DFT results

Formula & Symmetry & Case & measured & Method & Computed minimum direct energy gap [eV] \\
\hline
SnPtTe4 & - & (110) film, about 11 Å thick ({100} on the underlying cubic axes) & - & DFT-HSE06 & 0.466 \\
beta-indium(II) selenide & - & two-dimensional structure, 2 layers & bulk InSe (P63/mmc): band gap 1.34 eV (single crystal, 17 K, optical absorption edge) & HSE06@PBE & 1.781 \\
WSSe & P3m1 & sheet, 2 layers & WSSe (alloy, P63/mmc): optical gap 1.77 eV (1 layer, micro-photoluminescence peak) & PBE+D3(BJ) & 1.787 \\
α-platinic oxide & P6_3mc, No. 186 & - & - & PBE0@PBE & 4.218 \\
rhombohedral ordered InSe0.5S0.5 & R3m, No. 160 & two-dimensional structure, 1 layer & - & PBE0@PBE & 3.289 \\
rhombohedral ordered PbS0.5Se0.5 & R-3m, No. 166 & (11-20) facet, 8.5 Å film & bulk PbS0.5Se0.5 (alloy, Fm-3m): band gap 0.33 eV (300 K) & DFT-PBEsol & 1.183 \\
tetragonal potassium aluminium tetrafluoride (KAlF4) & I-4m2, No. 119 & (100) facet, 14.6 Å film & - & DFT (LDA) & 5.893 \\
ferroelectric lithium metaniobate & - & (11-20) facet, 5.2 Å film & bulk LiNbO3 (R3c): smallest direct gap 4.12 eV (optical absorption) & DFT-PBE & 3.554 \\
trigonal Pb3S2Se & P-3m1, No. 164 & (10-10) facet, 14.6 Å film & - & RPBE & 0.815 \\
Sb2SeTe2 & R3m & sheet, 3 layers & bulk Sb2SeTe2 (alloy, R-3m): band gap 0.38 eV (4.2 K, infrared transmission) & HSE06@PBE & 0.316 \\
diamond-cubic germanium & Fd-3m, No. 227 & (111) facet, 13.1 Å film, hydrogen-capped & - & WC & 0.330 \\
rhombohedral ordered In0.5Ga0.5Se & R3m, No. 160 & two-dimensional structure, 1 layer & - & PBE+D3(BJ) & 1.693 \\
orthorhombic germanium(II) selenide & - & two-dimensional structure, 4 layers & GeSe (Pnma): smallest direct gap 1.52 eV (nanostructure, 4 layers, diffuse reflectance) & DFT (LDA) & 0.784 \\
monoclinic gallia & - & - & smallest direct gap 4.76 eV (β, monoclinic) & DFT-PBE & 2.580 \\
rhombohedral Li2TaNbO6 & R-3, No. 148 & (11-20) facet, 10.3 Å film & - & HSE06@PBE & 5.056 \\
monoclinic H4MgCdO4 & C2/m, No. 12 & two-dimensional structure, 1 layer & - & HSE06@PBE & 4.271 \\